First-principles data

- monoclinic C2H5Cl (P21/c): HSE06+D3(BJ) volume 11 Å³ per atom [experimental value: volume = 10.85 Å³/atom (100 K, diffraction)]